Simulation summary

r2SCAN run on K6Na6Pt6SbTe11 (Cm, No. 8) (remark: doubtful) finished: calculated widest gap near the Fermi level = 0.547 eV
mTASK run on wakefieldite (yttrium orthovanadate), hafnium atom occupying an yttrium lattice site (Hf_Y), 1 in 6 finished: calculated widest gap near the Fermi level = 3.938 eV, calculated gap between filled and empty levels = 0.000 eV [experiment: undoped YVO4 (I41/amd): optical gap 4.0 eV (absorption edge, approximate)]
TPSSh run on Sc6TeO12 (R-3, No. 148), yttrium atom occupying a scandium lattice site (Y_Sc), 1 in 12 finished: calculated widest gap near the Fermi level = 4.866 eV, calculated gap between filled and empty levels = 4.866 eV
HSE12 run on distorted perovskite strontium hafnium sulfide finished: calculated widest gap near the Fermi level = 2.583 eV, calculated gap between filled and empty levels = 2.583 eV
r2SCAN run on ilmenite-type magnesium metagermanate (R-3, No. 148), cobalt atom occupying a magnesium lattice site (Co_Mg), 25% Co finished: calculated widest gap near the Fermi level = 1.837 eV, calculated gap between filled and empty levels = 1.837 eV [experiment: undoped MgGeO3 (Pbca): optical gap 5.68 eV (polycrystal, 295 K, diffuse reflectance)]
r2SCAN run on In2Si2O7 (C2/m), S substituting for O (site 3 of 3), 1 in 28 finished: calculated widest gap near the Fermi level = 2.773 eV, calculated gap between filled and empty levels = 2.773 eV
PBEsol+D3 run on B1 lithium fluoride, neutral lithium vacancy defect (Vac_Li), 32-atom cell finished: calculated widest gap near the Fermi level = 9.188 eV, calculated gap between filled and empty levels = 0.000 eV [experiment: undoped LiF (Fm-3m): band gap 13.7 eV (single crystal, direct)]
PBEsol run on GeSiN2O (Cc, No. 9), gallium atom occupying a silicon lattice site (Ga_Si), 16.7% Ga finished: calculated widest gap near the Fermi level = 3.514 eV, calculated gap between filled and empty levels = 0.000 eV
HSE06+D3(BJ) run on HfZr2TiS8 (Cm, No. 8) finished: calculated widest gap near the Fermi level = 1.276 eV, calculated gap between filled and empty levels = 1.276 eV
B1WC run on InSbS (C2/m, No. 12) finished: calculated widest gap near the Fermi level = 1.679 eV, calculated gap between filled and empty levels = 1.679 eV
HSE06+D3(BJ) run on ε-indium monoselenide finished: calculated widest gap near the Fermi level = 1.141 eV, calculated gap between filled and empty levels = 1.141 eV [experiment: band gap 1.31 eV (4 K, near-band-edge photoluminescence peak)]
HSE06+D3(BJ) run on TiMo2S3Se3 (Cm), P substituting for S (next to 1 Mo and 2 Ti), 1 in 9 finished: calculated widest gap near the Fermi level = 0.390 eV
PBEsol run on Sr6ZrO8 (Fm-3m), S substituting for O (6-fold site), 12.5% S finished: calculated widest gap near the Fermi level = 3.330 eV, calculated gap between filled and empty levels = 3.330 eV
HSE06 run on M'-yttrium tantalate (P2/c, No. 13), iron atom occupying a tantalum lattice site (Fe_Ta), 1 in 4 finished: calculated widest gap near the Fermi level = 2.490 eV, calculated gap between filled and empty levels = 2.490 eV, net spin moment of the cell = 3 μB, largest spin moment on one atom = 2.530 μB [experiment: YTaO4 (P2/c): optical gap 5.1 eV (at an unstated temperature, from absorption and luminescence, on a powder)]
HSE06 run on Cs3PtH5 (P4/mbm, No. 127), potassium atom occupying a cesium lattice site (K_Cs) (14-fold site), 1 in 12 finished: calculated widest gap near the Fermi level = 3.175 eV, calculated gap between filled and empty levels = 3.175 eV
DD-r²SCANH run on TlAlI4 (P2_1/c, No. 14), neutral helium at an interstitial site (He_i), 24-atom cell finished: calculated widest gap near the Fermi level = 5.468 eV, calculated gap between filled and empty levels = 5.468 eV